Simulation summary

formula  symmetry  case  theory  remark  result  observed
SrB₂MnO₆  R3̄, no. 148  -  WC  -  highest spin magnetic moment among all atomic sites 2.741 μ_B  -
matlockite-type gadolinium oxychloride  -  -  HSE03  -  highest spin magnetic moment among all atomic sites 6.930 μ_B  -
Rb₂LiTiCl₆ (101̄0) surface  P3̄m1, no. 164  6.0 Å thick layer  PBEsol+SOC  -  highest spin magnetic moment among all atomic sites 0.849 μ_B; maximum absolute local orbital moment 0.088 μ_B  -
Co3In2O8  C2/m  -  HSE12s  -  highest spin magnetic moment among all atomic sites 0.294 μ_B  -
Cu2CoBr4  I-42m  (101) surface, 4.9 Å film  DFT-HSE06  -  highest spin magnetic moment among all atomic sites 2.645 μ_B  -
Ag₃MnF₇ (010) surface  Cm, no. 8  10.6 Å thick layer  DFT-r2SCAN  -  highest spin magnetic moment among all atomic sites 2.812 μ_B  -
GdMnGe₂O₇  Cmme, no. 67  -  optB88-vdW+U  -  highest spin magnetic moment among all atomic sites 6.840 μ_B  -
RbCl₂  I4/mmm, no. 139  neutral interstitial rubidium, supercell size: 30 atoms  DFT-r2SCAN  doubtful: this method may have relaxed the cell to another structure than the given one  highest spin magnetic moment among all atomic sites 0.381 μ_B  -
ZrVI₆  P3̄1m, no. 162  -  DFT-r2SCAN  not the ground state  highest spin magnetic moment among all atomic sites 2.647 μ_B  -
bismuth selenobromide  -  neutral vacancy on the bromine sublattice in a sheet, supercell size: 36 atoms  r²SCAN+rVV10  doubtful: differences from other cells or methods may come from unequal k-meshes, smearings or other settings  highest spin magnetic moment among all atomic sites 0.101 μ_B  -
ZnRhF₆  R3̄, no. 148  -  DFT-HSE06  -  highest spin magnetic moment among all atomic sites 0.693 μ_B  -
SrVAlS₄  P4/nbm, no. 125  -  SCAN  -  highest spin magnetic moment among all atomic sites 1.861 μ_B  -
double perovskite La₂FeCoO₆ (112̄0) surface  R3̄, no. 148  8.2 Å thick layer  DFT-r2SCAN  -  highest spin magnetic moment among all atomic sites 3.810 μ_B  -
ZnMn₃O₇  R3̄, no. 148  -  DFT-PBEsol  not the ground state  highest spin magnetic moment among all atomic sites 2.524 μ_B  -
Cu₃Nb₂O₈ (010) surface  P1̄, no. 2  14.4 Å thick layer  DFT-r2SCAN  not the ground state  highest spin magnetic moment among all atomic sites 0.677 μ_B  -
perovskite scandium chromite  -  -  DFT-r2SCAN  not the ground state  highest spin magnetic moment among all atomic sites 2.521 μ_B  ordered moment 2.7 μB (for Cr, at 1.5 K, by neutron diffraction, on a powder)
Np2Pd2In  P4/mbm  Sn substituting for In, 1 in 6  DFT-r2SCAN  not the ground state  highest spin magnetic moment among all atomic sites 3.819 μ_B  -
GaAl₃PAs₃  P3m1, no. 156  neutral vacancy on the gallium sublattice, supercell size: 32 atoms  DFT-PBEsol  -  highest spin magnetic moment among all atomic sites 0.218 μ_B  -
Cs₂MnF₂Cl₄ (100) surface  I4/mmm, no. 139  10.3 Å thick layer  HISS  -  highest spin magnetic moment among all atomic sites 2.913 μ_B  -
ScAg2CoF7  Imma  -  DFT-HSE06  not the ground state  highest spin magnetic moment among all atomic sites 2.700 μ_B  -
Y₂VO₅  C2/c, no. 15  -  DFT-PBEsol  -  highest spin magnetic moment among all atomic sites 0.696 μ_B  -
M-yttrium tantalate  C2/c, no. 15  carbon replacing oxygen (3-fold site), with 12.5% carbon  DFT-PBEsol  doubtful: two programs disagree under PBEsol  highest spin magnetic moment among all atomic sites 0.933 μ_B  -
Cs₂LiCrI₆  P3̄m1, no. 164  -  r²SCAN+rVV10  -  highest spin magnetic moment among all atomic sites 3.195 μ_B  -
CsRb4I5  Immm  Se substituting for I (site 1 of 3), 1 in 15  DFT-HSE06  doubtful: two programs disagree under PBEsol  highest spin magnetic moment among all atomic sites 0.867 μ_B  -